At the DFT-PBEsol level, AlBiO3 (R3m) shows a calculated Eg of 2.44 eV.

At the DFT-PBEsol level, TiZr2HfO8 (I-4) shows a calculated Eg of 3.37 eV.

According to revPBE, Zr2SrBaO6 (R3m) has a calculated Eg of 3.38 eV.

According to DFT-HSE06, a two-dimensional (2D) nanosheet of MoTe2 (in-plane εxx = εyy = -0.5%) has a calculated Eg of 1.60 eV.

At the PBE0@PBE level, Al3InAs4 (Amm2) ((010) biaxial strain, ε∥ = -1.5%, ε⊥ = 0) shows a calculated Eg of 2.48 eV.

According to HSEsol, a two-dimensional (2D) nanosheet of MoWSe2Te2 has a calculated Eg of 1.68 eV.

According to DFT-r2SCAN, Mn3Fe3Ga2 (C2/m) has a calculated Eg of 0.00 eV.

At the DFT-PBE level, Cd2SrAs2 (P-3m1) shows a calculated Eg of 0.27 eV.

At the DFT-r2SCAN level, Co2Ru2NbTa (Imm2) (under uniaxial strain of -0.5% in the [010] direction) shows a calculated Eg of 0.00 eV.

At the DFT-PBEsol level, monoclinic ZrO2 (under uniaxial strain of +1.5% in the [010] direction) shows a calculated Eg of 3.61 eV. Measurements on unstrained ZrO2 (P21/c) find a band gap of 5.5 eV.

At the DFT (LDA) level, LaPbAlSnO6 (F-43m) shows a calculated Eg of 3.33 eV.

At the PW91 level, MgCd2S2Se (Imm2) shows a calculated Eg of 1.58 eV.

According to GW (G0W0@PBE), zinc-blende ZnTe (-1% equibiaxial strain in (001)) has a calculated Eg of 1.98 eV. As measured, unstrained ZnTe (F-43m) has a band gap of 2.39 eV (2 K).

At the DFT-PBE level, fluorite-type CoSi2 (Fm-3m) (-0.75% equibiaxial strain in (111)) shows a calculated Eg of 0.00 eV.

At the DFT-PBE level, Cu2Mn (Pnma) (under uniaxial strain of +1.5% in the [100] direction) shows a calculated Eg of 0.00 eV.

At the DFT (LDA) level, InAlSiGeO7 (P1) (lattice parameters set to ScInSiGeO7 values) shows a calculated Eg of 2.06 eV.

At the DFT-PBE level, PdLi2O2 (Immm) shows a calculated Eg of 1.17 eV.

According to DFT-PBE, cubic SnRb2Br6 (lattice parameters set to Rb2SnCl6 values) has a calculated Eg of 0.95 eV.

At the PBE0@PBE level, AlInYN3 (I4mm) (external pressure of 7.5 GPa) shows a calculated Eg of 2.87 eV.

At the GLLB-SC level, Cu2CsBr3 (Cmcm) (external pressure of 3 GPa) shows a calculated Eg of 3.55 eV. As measured, Cu2CsBr3 (Cmcm) at ambient pressure has an optical gap of 3.89 eV (powder, photoluminescence excitation peak at room temperature).

At the DFT-PBE level, LuLaFe4 (F-43m) shows a calculated Eg of 0.00 eV.

At the DFT-r2SCAN level, Mo3NbS8 (P-6m2) shows a calculated Eg of 0.00 eV.

According to DFT-PBEsol, AlGaNSb (Pmc21) has a calculated Eg of 0.00 eV.

According to PW91, NiCoMn2Sb2 (R3m) (+1.6% equibiaxial strain in (11-20)) has a calculated Eg of 0.00 eV.

At the DFT-r2SCAN level, BaBe3O4 (P-62c) shows a calculated Eg of 4.75 eV.

According to DFT-r2SCAN, GeSiO3 (Pm-3m) has a calculated Eg of 2.83 eV.

According to DFT-r2SCAN, Pt2CsS3 (R-3m) has a calculated Eg of 1.46 eV.

According to GLLB-SC, TiHfO4 (I-4m2) ((001) biaxial strain, ε∥ = +1.5%, ε⊥ = 0) has a calculated Eg of 4.21 eV. Experiment gives TiHfO4 (orthorhombic, Pbcn) an optical gap of 3.42 eV (film, as deposited, indirect allowed transition, XPS Hf:Ti 0.48:0.52, optical absorption).

At the BLYP+D3 level, AlInO3 (R3c) shows a calculated Eg of 2.57 eV.

According to HSEsol, TiSiC2 (P63mc) (at 4 GPa) has a calculated Eg of 1.60 eV.

At the HSE06@PBE level, RbN3 (P4/mmm) shows a calculated Eg of 4.96 eV.

According to HSE03, PtHf3S3Se5 (P3m1) has a calculated Eg of 0.49 eV.